DFT results

With DFT-PBEsol, we obtain for MgCdGa (F-43m) a volume of 21.6 Å³ per atom.

With DFT-r2SCAN, we obtain for ScZrCN (No. 123) a volume of 12.3 Å³ per atom.

Calculations on Ti7C4O4 (No. 156) with r²SCAN+rVV10 yield a volume of 10.3 Å³ per atom.

With r²SCAN+rVV10, we obtain for hexagonal copper monosulfide a volume of 16.6 Å³ per atom. Experimentally, it has a volume of 16.82 Å³/atom (55 K, diffraction).

Calculations on Li2MgGa2 (I41/amd) with DFT-PBE yield a volume of 18.9 Å³ per atom.

Calculations on BaGaSi (P-6m2) with r²SCAN+rVV10 yield a volume of 26.4 Å³ per atom.

With DFT-r2SCAN, we obtain for the niobium beryllium silicide NbBeSi (No. 189) a volume of 13.2 Å³ per atom.

Calculations on La2CoGaO6 (R-3) with r²SCAN+U yield a volume of 11.4 Å³ per atom.

Calculations on the Nb-Pt-Cu compound Nb6PtCu (No. 200) with DFT-r2SCAN yield a volume of 17.0 Å³ per atom.

With DFT-r2SCAN, we obtain for lithium monosilicide (No. 63) a volume of 17.4 Å³ per atom. Experiment gives LiSi (I41/a) a volume of 15.70 Å³/atom (293 K, diffraction).

With r²SCAN+rVV10, we obtain for TaSe2S (No. 11) a volume of 20.3 Å³ per atom.

With DFT-r2SCAN, we obtain for lithium hexafluorogallate (No. 12) a volume of 9.9 Å³ per atom. In experiments on Li3GaF6 (C2/c), the volume is 10.22 Å³/atom (293 K, diffraction).

Calculations on CuIn2 (Fm-3m) with DFT-PBEsol yield a volume of 20.4 Å³ per atom.

Calculations on the Cu-Zn-Ga compound Cu2ZnGa (No. 225) with DFT-PBEsol yield a volume of 12.6 Å³ per atom.

With DFT-r2SCAN, we obtain for the Na-Ho-In compound NaHoIn6 (No. 123) a volume of 24.8 Å³ per atom.

Calculations on YAlC (Cmcm) with DFT-r2SCAN yield a volume of 16.3 Å³ per atom.

Calculations on the Na-Tb-Hg-Pb compound Na3TbHg2Pb2 (No. 42) with DFT-r2SCAN yield a volume of 25.8 Å³ per atom.

Calculations on (HF)(NF3) (No. 36) with DFT-r2SCAN yield a volume of 12.8 Å³ per atom.

With DFT-r2SCAN, we obtain for the strontium ruthenium germanide Sr2Ru2Ge (No. 71) a volume of 22.9 Å³ per atom.

Calculations on the sodium strontium lanthanum bromide NaSrLaBr6 (No. 163) with DFT-r2SCAN yield a volume of 35.9 Å³ per atom.

Calculations on the yttrium hafnium zirconium antimonide Y2HfZrSb2 (No. 115) with DFT-r2SCAN yield a volume of 25.3 Å³ per atom.

With DFT-r2SCAN, we obtain for ZnI2·H2O (P21) a volume of 25.6 Å³ per atom.

With r²SCAN+D4, we obtain for SbSI (C2/m) a volume of 31.0 Å³ per atom. Experimentally, SbSI (Pnma) has a volume of 29.73 Å³/atom (diffraction).

Calculations on the lithium copper tin oxide LiCu3Sn3O8 (No. 166) with DFT-r2SCAN yield a volume of 13.2 Å³ per atom.

Calculations on Zn2Si2O3(PO4)2 (No. 5) with DFT-r2SCAN yield a volume of 14.3 Å³ per atom.

Calculations on delafossite cuprous aluminate (No. 166) with DFT-r2SCAN yield a volume of 9.9 Å³ per atom. As measured, CuAlO2 (R-3m) has a volume of 10.04 Å³/atom (diffraction).

With r²SCAN+rVV10, we obtain for the lithium barium bismuth telluride LiBaBiTe (No. 139) a volume of 31.7 Å³ per atom.

With DFT-r2SCAN, we obtain for the zirconium nickel phosphide ZrNi4P2 (No. 136) a volume of 12.0 Å³ per atom.

With r²SCAN+rVV10, we obtain for the sodium zinc bromide Na2ZnBr4 (No. 121) a volume of 33.3 Å³ per atom. Experimentally, Na2ZnBr4 (Pnma) has a volume of 29.81 Å³/atom (diffraction).

With r²SCAN+rVV10, we obtain for the barium mercury arsenide Ba2HgAs2 (No. 25) a volume of 32.2 Å³ per atom.

Calculations on the sodium strontium bismuth fluoride NaSrBiF6 (No. 44) with DFT-r2SCAN yield a volume of 15.1 Å³ per atom.

Calculations on the Ba-Mg-Cd compound BaMg4Cd4 (No. 139) with r²SCAN+rVV10 yield a volume of 25.1 Å³ per atom.